Computed values

Compound; Space group; measured; Functional; Volume [Å³/atom]
FeCoAlSi; F-43m; -; r2SCAN; 10.7
TiNF; P21/c; -; optB86b-vdW; 10.3
BaAgPb; P-6m2; -; r2SCAN; 32.1
Li2CaTi2N4; I4_1/acd; -; r2SCAN; 13.0
ReRuP; Pnma; -; r2SCAN; 13.2
CsLiBeCl4; I-4; -; r2SCAN+rVV10; 28.5
Li2Mg2Ga5Al; P4/mmm; -; PBEsol; 16.9
rock-salt indium phosphide; Fm-3m; InP (F-43m): volume = 25.03 Å³/atom (diffraction); r2SCAN; 20.7
CaBO2(OH); P21; CaBO2(OH) (P21/c): volume = 10.61 Å³/atom (diffraction); r2SCAN; 10.7
Li4AgCl5; R-3m; -; r2SCAN+rVV10; 17.3
Sn2Sb2Se5; P-3m1; -; r2SCAN+rVV10; 27.0
KSnBi; P63mc; -; r2SCAN+rVV10; 37.8